Simulation summary

With DFT-r2SCAN, we obtain for AlZr3 (Pmm2, no. 25) a formation enthalpy of -0.19 eV atom⁻¹.

Calculations on β-MoB (Cmcm) (+3.6% biaxial strain in the (100) plane) with HSEsol yield an atomic volume of 10.5 Å3/atom. In experiments on unstrained MoB (I41/amd), the volume is 10.23 Å³/atom (diffraction).

With HISS, we obtain for LiHg2TlSe2S2 (C2) a computed energy band gap of 1.43 eV.

With DFT-PBEsol, we obtain for SrAg4In (F-43m, no. 216) an unscreened plasma energy averaged over polarisation directions of 5.003 eV, a direction-averaged ρλ of 13.55 10⁻¹⁶ Ω m², an isotropic Poisson ratio (VRH) of 0.339, a longitudinal wave velocity of the polycrystalline aggregate of 3.618 km s⁻¹, an aggregate shear-wave velocity VS of 1.787 km s⁻¹ and a θD from the mean sound velocity of 217.6 K.

With DFT-HSE06, we obtain for BaPtAu4 (Cmmm, no. 65) a D(E) averaged from about 0.4 eV below to about 0.4 eV above EF of 0.259 states/eV per atom, a GH of 38.10 GPa, a Hill Young's modulus EH of 101.6 GPa, a highest zone-center phonon frequency of the computed cell of 167.8 cm^-1, a BaPt5–BaAu5 mixing energy (P6/mmm endmembers as reference) of -46.83 meV atom⁻¹ and an isotropic Poisson ratio (VRH) of 0.333.

Calculations on alpha-Mg3Sb2 with DFT-r2SCAN yield a wavenumber of the lowest-lying optical phonon at the Brillouin zone centre (negative if imaginary) of 77.37 cm^-1.

With DFT-HSE06, we obtain for Au2Ni3AgIn2 (C222, no. 21) an atomic volume of 15.5 Å3/atom.

With SCAN+rVV10, we obtain for In2PdNi (P4/mmm, no. 123) (+4.5% shear deformation between [001] and [100]) a computed energy band gap of 0.00 eV.

Calculations on Al4SbAs3 (P-43m) with DFT-PBEsol yield a me* of 0.15 m_e.

With DFT-PBEsol, we obtain for ZnS (P3m1) (-1% biaxial strain in the (10-10) plane) a wavenumber of the lowest-lying optical phonon at the Brillouin zone centre (negative if imaginary) of 32.42 cm^-1.

With PBEsol on HSE06 bands+SOC, we obtain for GeSi2 (P3m1, no. 156) (under uniaxial strain of -1.2% in the [0001] direction) a μh along the stress axis at 300 K of 5008 cm2/V·s.

With DFT-PBEsol, we obtain for ZrRuAuZn (I-4m2, no. 119) a D(E) averaged from about 0.2 eV below to about 0.2 eV above EF of 0.412 states/eV per atom, a mean carrier speed at the Fermi energy of 5.443 10⁵ m/s, a GH of 55.77 GPa, a Hill Young's modulus EH of 151.6 GPa, an elastic modulus C11 of 211.0 GPa and an elastic modulus C12 of 165.2 GPa.

With DFT-PBEsol, we obtain for InGa6P5As2 (R3m, no. 160) (under uniaxial strain of -0.75% in the [11-20] direction) a wavenumber of the lowest-lying optical phonon at the Brillouin zone centre (negative if imaginary) of 33.24 cm^-1.

Calculations on KNa5H4F2 (Cm) with GW (G0W0 from r2SCAN) yield a computed energy band gap of 6.56 eV.

Calculations on AgNi2Ga (P4/mmm, no. 123) with TM yield an atomic volume of 12.7 Å3/atom.

With DFT-PBEsol, we obtain for NiCN2 (R-3m, no. 166) (-1.5% (0001) biaxial strain) a magnetization M of 0.00 Bohr magnetons per atom.

Calculations on Ta6GaSi (Pm-3, no. 200) with SG4 yield a computed energy band gap of 0.00 eV.

With DFT-PBEsol, we obtain for Ba3Fe2S6 (I4/mmm, no. 139) (remark: not the ground state) a magnetization M of 0.75 Bohr magnetons per atom.

Calculations on TiMoN2 (P312) with optB88-vdW yield a formation enthalpy of -1.19 eV atom⁻¹.

Calculations on Pb3ZnSTe3 (Amm2, no. 38) with DFT-PBEsol yield a formation enthalpy of -0.35 eV atom⁻¹.

Calculations on La2BiO2 (I4/mmm, no. 139) (-0.8% (001) biaxial strain) with v2-sregTM yield a D(E) averaged from about 0.2 eV below to about 0.2 eV above EF of 0.156 states/eV per atom.

With PET-OMAD-S (machine-learned potential), we obtain for Cu2AlInSe4 (I-4) a GH of 22.73 GPa, a Hill Young's modulus EH of 61.03 GPa, a highest zone-center phonon frequency of the computed cell of 334.2 cm^-1, a CuInSe2–CuAlSe2 mixing energy (I-42d endmembers as reference) of 3.398 meV atom⁻¹, an isotropic Poisson ratio (VRH) of 0.343 and a longitudinal wave velocity of the polycrystalline aggregate of 4.210 km s⁻¹.

With GLLB-SC, we obtain for tetragonal PbTiO3 (P4mm, no. 99) (+2% (110) biaxial strain) a computed direct band gap of 4.279 eV.

With HSE06+BSE, we obtain for BeZnO2 (I-42d) (+1% biaxial strain in the (100) plane) a real part of the complex refractive index at 589 nm with excitonic effects of 1.963.